When Ca₂NiSi₂ (C2/m, no. 12) is calculated with r2SCAN, the density is 3.22 g/cm³, the cohesive energy is 4.18 eV/atom and the states at Fermi level is 0.522 per eV per atom.
We ran r2SCAN on Ni₃₄Zn₁₂N₁₁ (Amm2, no. 38) and found that its formation energy is -0.15 eV per atom.
When LaAlBr6 (Pnna) is calculated with PBEsol ΔSCF, scaled to measurement, the estimated energy of Ce³⁺'s lowest 4f-5d absorption is 3.53 eV.
When HfGe₂Si (I4̄2d, no. 122) is calculated with HSE06, the density is 8.01 g/cm³ and the energy above competing phases is 560 meV/atom.
When RhIr₃Ge₄ (Pm, no. 6) is calculated with r2SCAN, the volume is 15.5 Å³ per atom.
We ran r2SCAN on CuVO₄ (Imma, no. 74) and found that its shear modulus is 49 GPa and its Young's modulus is 126 GPa.
When the (001) face of K₂Mo₂O₇ (P1̄, no. 2) is calculated with PBEsol, the surface energy is 0.20 J/m².
When ScPt5Ge (P4/mmm) is calculated with r2SCAN with the RPA's correction, the mean energy of a set of vacancies with the RPA's correction is 1.78 eV.
When Lu2Ni2O7 (Fd-3m) is calculated with r2SCAN, the bulk modulus is 219 GPa.
We ran HSE06 on Bi₁₂AuTa₃O₂₈ (P1, no. 1) and found that its volume is 15.1 Å³ per atom.
We ran r2SCAN+rVV10 on Li₂GeSe₃ (P2₁/c, no. 14) and found that its magnetic moment is 0.00 μB per atom.
When LiAg₃W₂O₈ (Pnnm, no. 58) is calculated with r2SCAN+U, the magnetic moment is 0.00 μB per atom.
We ran r2SCAN on Ti₂Nb₂Al₄Si₂C₉ (P3̄m1, no. 164) and found that its bulk modulus is 223 GPa.
When Ti₄MoN₄ (I4/m, no. 87) is calculated with HSE06, the calculated band gap is 0.00 eV.
When a Li vacancy (VLi) in LiAlO₂ (I4̄2d, no. 122) is calculated with r2SCAN, against HSE06's band edges, the defect's acceptor level, above the valence-band top is 2.42 eV and the defect's deepest level, from the nearer band edge is 2.42 eV.
We ran r2SCAN+rVV10 on Hf15N16 (P-3m1) and found that its shear modulus is 182 GPa and its Young's modulus is 444 GPa.
When Sr₃Pt₂O₇ (Cmc2₁, no. 36) is calculated with r2SCAN, the volume is 13.4 Å³ per atom.
We ran r2SCAN on Li2ThO3 (Cmmm) and found that its formation energy is -2.96 eV per atom.
We ran r2SCAN on Ho5Os4Ge10 (P4/mbm) and found that its elongation of the equilibrium shape is 1.03, its flatness of the equilibrium shape is 1, its share of the equilibrium shape on its main form of face is 38 %, its mean surface energy of the equilibrium shape is 1.42 J/m², its formation energy of a 5 nm particle is -0.390 eV per atom and its sphericity of the equilibrium shape is 0.97.
When Co₄Sc₃Cr₂V₃O₁₆ (P2, no. 3) is calculated with r2SCAN, the largest atomic moment is 2.41 μB and the lead of parallel spins over the best other order is -83 meV per magnetic atom.
We ran r2SCAN+U+rVV10 on Ba₁₇Ti₁₄O₄₄(O₂) (Immm, no. 71) and found that its density is 5.87 g/cm³ and its energy above competing phases is 36 meV/atom.
When La₃O₃(O₂)₂ (C2/m, no. 12) is calculated with r2SCAN, the shear modulus is 33 GPa and the Young's modulus is 82 GPa.
We ran r2SCAN on Nb₂SnB₃ (Immm, no. 71) and found that its magnetic moment is 0.00 μB per atom.
When Mg₃₁PoTe₂₄S₈ (Cm, no. 8) is calculated with HSEsol, the formation energy is -1.07 eV per atom.